Compound; Symmetry; System; measured; Functional; Remark; Result
orthorhombic AlB3N4; Imm2, no. 44; at 3 GPa; -; r2SCAN+D4; -; volume 9.3 Å³/atom
CdZnS2; P-4m2; -; -; PET-OMAD-S (machine-learned potential); -; volume 21.8 Å³/atom
orthorhombic barium metaplumbate; -; -; volume = 15.44 Å³/atom (diffraction); PET-OMat-S (machine-learned potential); -; volume 16.5 Å³/atom
cubic AgRuO3; Fd-3m, no. 227; +1.5% uniaxial strain along [111], other dimensions held; -; LDA; -; "density of states within about 0.4 eV of the Fermi level 0.772 states/eV per atom; energy relative to the unstrained cell 1.851 meV/atom; uniaxial stress, positive in tension 3.793 GPa"
rhombohedral GeSc2Te4; R3m, no. 160; -; -; rVV10; -; volume 30.3 Å³/atom
ScSbSeTe2; -; sheet, -1.2% biaxial strain in its plane; -; HSE06; -; calculated band gap 1.41 eV
monoclinic MnCuO2; -; +1.5% uniaxial strain along [010]; -; PBEsol; -; calculated band gap 0.00 eV
cubic indium; Pm-3m, no. 221; at 1 GPa; In (I4/mmm) at ambient pressure: volume = 26.02 Å³/atom (diffraction); r2SCAN; -; volume 27.5 Å³/atom
cubic InPr3O; Pm-3m, no. 221; -; -; MACE-MPA-0 (machine-learned potential); -; "shear modulus (Hill average) 44.32 GPa; Young's modulus (Hill average) 112.3 GPa; elastic constant C11 139.2 GPa; elastic constant C12 50.65 GPa; elastic constant C44 44.34 GPa; Poisson's ratio (Hill average) 0.267"
orthorhombic Zn3Ge3P4Br4; Imm2, no. 44; -; -; PBE; -; volume 24.6 Å³/atom
hexagonal Ge3Si; P-6m2, no. 187; -; -; MACE-MPA-0 (machine-learned potential); -; bulk modulus 78 GPa
monoclinic In3P2As; Cm, no. 8; -; -; PET-OMat-S+D3(BJ) (machine-learned potential); without LO-TO splitting; highest zone-center phonon 322 cm-1
Cs2S; P63/mmc; -; Cs2S (Pnma): volume = 39.93 Å³/atom (diffraction); PBEsol; -; volume 36.0 Å³/atom
rhombohedral PbGeAs2; R3m, no. 160; -; -; LDA; -; volume 28.7 Å³/atom
rhombohedral SnFe2PbO6; R3, no. 146; -2.4% uniaxial strain along [0001]; -; PBEsol; -; mean transverse strain 0.571 %
hexagonal WSiC2; P63mc, no. 186; -4.5% uniaxial strain along [0001]; -; PBE; -; mean transverse strain 1.235 %
tetragonal Al2LuLaO6; P4/mmm, no. 123; at 10 GPa; -; PET-OMAD-S (machine-learned potential); -; volume 9.9 Å³/atom
hexagonal Mo2SeTe3; P-6m2, no. 187; +1% biaxial strain in the (0001) plane, other dimensions held; -; rev-vdW-DF2; -; calculated band gap 0.31 eV
ZnSnCSe; I212121; +1.5% uniaxial strain along [010]; -; PBEsol+U; -; volume 18.8 Å³/atom
trigonal ZnCd2MgTe4; P3m1, no. 156; -; -; PBEsol; doubtful; "mean electronic relative permittivity 7.938; long-wavelength refractive index (mean over directions) 2.817"
rhombohedral Bi2STe2; R3m, no. 160; at 4.5 GPa; -; PBE+D3(BJ); -; change in volume -8.054 %
tetragonal CaFCl; P4/nmm, no. 129; -; -; PBE; -; electron effective mass 0.70 m_e
K3Ta2NbS9; P4/mmm; -; -; MACE-MPA-0 (machine-learned potential); -; formation energy -0.96 eV/atom
monoclinic SnGeSi2O8; P2/m, no. 10; +1% uniaxial strain along [010]; -; HSE06@PBE; -; calculated smallest direct gap 3.940 eV